Simulation summary

- Au2CuIn in P4/mmm, (001) biaxial strain, ε = +3%: PET-MAD-S 1.6 (machine-learned potential) volume 17.1 Å³ per atom
- Sr3FeWO7 in I4mm, +3.6% shear deformation between [001] and [110]: PBE (remark: doubtful) electronic DOS in a window of about ±0.4 eV centered on the Fermi energy 0.312 states/eV per atom, spin polarization near the Fermi level -47.15 %
- cristobalite-type AlPO4 in I-4: AM05 calculated electronic band gap 5.82 eV; vs experimental value: AlPO4 (phase not stated): optical gap = 8.1 eV
- Sr2CoMoO6 in Fm-3m, at a pressure of 2 GPa: vdW-DF-cx calculated electronic band gap 0.00 eV
- RhTe2 in Pnnm, -0.5% [010] uniaxial strain: PET-OMat-S (machine-learned potential) volume 24.4 Å³ per atom; vs experimental value: unstrained RhTe2 (Pa-3): volume = 22.27 Å³/atom (diffraction)
- FePdAgIn in F-43m: PBE magnetization M 0.79 μB/atom
- CdSn4SSe4 in Imm2, in the CdZn4SSe4 lattice: PBEsol calculated electronic band gap 0.00 eV
- YSc5N6 in P-3m1: PBE (remark: doubtful: it includes the strain energy of another functional's geometry) enthalpy of formation -2.09 eV/atom
- Al4Te in P42/nmc: PBE (remark: doubtful: it includes the strain energy of another functional's geometry) enthalpy of formation 0.23 eV/atom
- Ti3Ag5 in P4/mmm: PBEsol electronic DOS in a window of about ±0.2 eV centered on the Fermi energy 0.811 states/eV per atom, spin polarization near the Fermi level 2.32 %, maximum local spin moment 0.431 μB
- In3GaTe2Se2 in P3m1, +1.6% biaxial strain in the (0001) plane: HSE06@PBE (remark: doubtful: the step to a band edge, which was taken from another method's bands, may not hold here) calculated electronic band gap 0.00 eV
- SiGe7 in P3m1: PET-OMat-S (machine-learned potential) volume 23.4 Å³ per atom
- Ru3Pt in Imm2, (001) biaxial strain, ε = +0.75%: PBEsol volume 13.9 Å³ per atom
- Li4ZnGeO4 in C2/m: MACE-MPA-0 (machine-learned potential) lowest q = 0 optical phonon frequency ν_opt (minus sign if imaginary) -185.4 1/cm
- GeBi4Te7 in P-3m1, +3.6% [11-20] uniaxial strain: LDA calculated electronic band gap 0.20 eV; vs experimental value: unstrained GeBi4Te7 (P-3m1): band gap = 0.21 eV (powder, temperature dependence of resistivity in the intrinsic region)
- Ge3Si5 in Cmm2: SCAN calculated electronic band gap 0.60 eV